crystal  space group  system  experiment  method  result
CdAl4P4Se  R3m  -  -  r²SCAN  volume 22 Å³ per atom
HfNb  Cmmm  -  -  r²SCAN  density of states within about 0.2 eV of the Fermi level 1.543 states/eV per atom; mean Fermi velocity 4.246 10⁵ m/s
cubic CdS  F-43m  -  volume 24.81 Å³/atom (diffraction)  WC  volume 25 Å³ per atom
AgAuBr2Cl2  P-1  (001)-plane biaxial strain: -1.5%  -  PET-MAD-S 1.6+D3(BJ) (machine-learned potential)  energy relative to the unstrained cell 0.787 meV/atom; mean in-plane stress, positive in tension -0.338 GPa
wurtzite BP  P6_3mc  uniaxial strain ε = +1% along [11-20]  unstrained BP (F-43m): thermal conductivity 540 W/(m K), thermal conductivity 490 W/(m K) (295 K, time-domain thermoreflectance); unstrained BP (zincblende, F-43m): thermal conductivity 460 W/(m K)  GGA-PBEsol  lowest optical phonon at the zone centre (negative if imaginary) 208.6 cm⁻¹; mean lattice thermal conductivity at 300 K 408.2 W/(m K); lattice thermal conductivity across the c axis at 300 K 432.3 W/(m K); lattice thermal conductivity along the c axis at 300 K 360.1 W/(m K); mean lattice thermal conductivity at 300 K with a single isotope of each element 443.4 W/(m K)
Ag2InBS4  I-4  -  -  evGW0@PBEsol  computed smallest direct gap 2.149 eV
Be6S5O  P31m  -  -  HSE  volume 13 Å³ per atom
IrAl5  Pmmm  (010)-plane biaxial strain: +1.6%  -  HISS  density of states within about 0.2 eV of the Fermi level 0.296 states/eV per atom; energy relative to the unstrained cell 4.685 meV/atom; mean in-plane stress, positive in tension 3.408 GPa
NbRhGe  F-43m  -  -  GGA-PBEsol  lowest optical phonon at the zone centre (negative if imaginary) 204.1 cm⁻¹; birefringence (extraordinary less ordinary index) 0.000
RbSnP  R3m  -  -  DD-RSH-CAM  computed band gap 1.2 eV
CaAlF6  Fm-3m  -  -  vdW-DF3-opt1  formation energy -3.3 eV per atom
In3AlAs2P2  P3m1  -  -  HSE  volume 26 Å³ per atom